First-principles data

compound  symmetry  case  theory  result  measured
PbGeC₂  P6₃mc, no. 186  -  DFT-PBE  D_calc 8.196 g/cm3; avg. NN distance rNN 2.066 Å; unit-cell parameter a 3.501 Å; cell length c 11.60 Å; mean separation ⟨d⟩ between germanium and its 4 closest neighbors 2.075 Å  -
Ti2AgLi  P4mm  -  DFT-PBE  D_calc 5.024 g/cm3; avg. NN distance rNN 2.776 Å; unit-cell parameter a 2.899 Å; cell length c 8.277 Å; mean separation ⟨d⟩ between lithium and its 14 closest neighbors 3.105 Å  -
CsRbSe  P4/mmm, no. 123  (4,4) superlattice  DFT-PBEsol  D_calc 3.677 g/cm3; avg. NN distance rNN 3.514 Å; unit-cell parameter a 5.743 Å; cell length c 32.56 Å; mean separation ⟨d⟩ between rubidium and its 4 closest neighbors 3.473 Å; mean separation ⟨d⟩ between cesium and its 4 closest neighbors 3.568 Å  -
BaLaAl4  P6/mmm  -  DFT-PBEsol  D_calc 4.072 g/cm3; avg. NN distance rNN 2.962 Å; unit-cell parameter a 4.739 Å; cell length c 8.057 Å; mean separation ⟨d⟩ between aluminum and its 3 closest neighbors 2.736 Å  -
Sc₂AlN₃  Immm, no. 71  -  DFT-PBE  D_calc 4.147 g/cm3; avg. NN distance rNN 2.141 Å; unit-cell parameter a 3.085 Å; lattice parameter b 4.466 Å; cell length c 9.237 Å; mean separation ⟨d⟩ between aluminum and its 6 closest neighbors 2.149 Å  -
tungsten sulfoselenide  P-3m1, no. 164  (4,4) superlattice  PBE+D3(BJ)  D_calc 8.777 g/cm3; avg. NN distance rNN 2.473 Å; unit-cell parameter a 3.214 Å; cell length c 24.94 Å; mean separation ⟨d⟩ between sulfur and its 3 closest neighbors 2.420 Å; mean separation ⟨d⟩ between selenium and its 3 closest neighbors 2.525 Å  -
In₂GaAlAs₂P₂  Pm, no. 6  (4,4) superlattice  DFT-PBEsol  D_calc 4.660 g/cm3; avg. NN distance rNN 2.452 Å; unit-cell parameter a 5.773 Å; lattice parameter b 4.074 Å; cell length c 16.31 Å; lattice angle β of the conventional cell 90.01 degrees  -
α-tin(II) telluride  -  -  DFT-PBEsol  D_calc 6.581 g/cm3; avg. NN distance rNN 3.132 Å; unit-cell parameter a 4.446 Å; cell length c 10.89 Å; mean separation ⟨d⟩ between tin and its 6 closest neighbors 3.144 Å  SnTe (rock salt, Fm-3m): density = 6.44 g/cm³ (300 K)
Hf₂C  P4₂/mnm, no. 136  -  DFT-PBE  D_calc 12.43 g/cm3; avg. NN distance rNN 2.282 Å; unit-cell parameter a 5.422 Å; cell length c 3.355 Å; mean separation ⟨d⟩ between carbon and its 6 closest neighbors 2.284 Å  -
cubic CsPbCl3  Pm-3m  -  DFT-PBEsol  D_calc 4.192 g/cm3; avg. NN distance rNN 3.039 Å; unit-cell parameter a 5.613 Å; mean separation ⟨d⟩ between lead and its 6 closest neighbors 2.807 Å  density = 4.168 g/cm³ (cubic perovskite, 323 K, X-ray density), a = 5.599 Å (cubic perovskite, above 47 C)
scandium  Fm-3m, no. 225  -  DFT-r2SCAN  D_calc 2.972 g/cm3; avg. NN distance rNN 3.287 Å; unit-cell parameter a 4.649 Å; mean separation ⟨d⟩ between scandium and its 12 closest neighbors 3.287 Å  a = 4.541 Å (diffraction); Sc (hex, P63/mmc): density = 2.99 g/cm³
fcc platinum  -  -  DFT-PBE  D_calc 20.74 g/cm3; avg. NN distance rNN 2.806 Å; unit-cell parameter a 3.968 Å; mean separation ⟨d⟩ between platinum and its 12 closest neighbors 2.806 Å  density = 21.4 g/cm³ (at STP), a = 3.923 Å (fcc, 298 K, X-ray diffraction)